Simulation summary

We ran WC on CsCl-type TlBr and found that its average electron effective mass is 0.17 m_0. As measured, TlBr (Pm-3m) has an electron mass of 0.5 m_e (cubic, polaron).

We ran LDA on HfGeSi4N8 in R3m (biaxially strained by -3% in the (10-10) plane) and found that its average electron effective mass is 0.40 m_0.

We ran TPSS on LiScCoH5 in P4/nmm (remark: doubtful: the gap is so narrow that the bands may be inverted) and found that its average electron effective mass is 0.47 m_0.

When Hf2PbSiO8 in I-4m2 is calculated with revPBE, the average electron effective mass is 0.59 m_0.

When ordered SrHf0.5Ti0.5O3 in Amm2 is calculated with PBE (remark: doubtful), the average electron effective mass is 2.24 m_0.

When ordered Mg0.25Zn0.75O in P3m1 (ε_biax = -2.25% in the (10-10) plane, all other strains zero) is calculated with PBE, the average electron effective mass is 0.21 m_0.

When copper iodide (CuI) in P3m1 (biaxially strained by +1% in the (0001) plane) is calculated with r2SCAN+D3(BJ), the average electron effective mass is 0.24 m_0. As measured, unstrained CuI (F-43m) has an electron mass of 0.3 m_e (quoted handbook value).

When potassium silver oxide (KAgO) in I4/mmm is calculated with PBEsol, the average electron effective mass is 0.54 m_0.

We ran LDA on beryllium mercury zinc sulfide (BeHgZn6S8) in P3m1 and found that its average electron effective mass is 0.19 m_0.

When ordered Cd0.25Zn0.75Te in P3m1 (ε_biax = +2.4% in the (0001) plane, all other strains zero) is calculated with r2SCAN, the average electron effective mass is 0.11 m_0.

We ran PBEsol on scandium indium gallium oxide (ScInGa2O6) in R3 and found that its average electron effective mass is 0.29 m_0.

We ran PBEsol on yttrium lutetium tantalum oxide (YLuTa2O8) in P2 (biaxially strained by -2.4% in the (010) plane) and found that its average electron effective mass is 1.63 m_0.